How well do first-principles methods describe Na7Co2O6 (C2/c)?

### Volume
| source | value | notes |
|---|---|---|
| lab | 14.47 Å³/atom | diffraction |
| HSE06 | 14.33 Å³/atom | calculated |
| AM05 | 14.44 Å³/atom | calculated |
| optB86b-vdW | 14.22 Å³/atom | calculated |
| PBE0 | 14.31 Å³/atom | calculated |
| r2SCAN+rVV10 | 13.82 Å³/atom | calculated |
| PBE | 14.68 Å³/atom | calculated |
| PBEsol | 14.08 Å³/atom | calculated |
| r2SCAN0 | 13.91 Å³/atom | calculated |
| LDA | 13.23 Å³/atom | calculated |
| revPBE | 15.39 Å³/atom | calculated |
| r2SCAN | 13.93 Å³/atom | calculated |
| vdW-DF-cx | 14.4 Å³/atom | calculated |
| rVV10 | 14.34 Å³/atom | calculated |
| r2SCANh | 13.92 Å³/atom | calculated |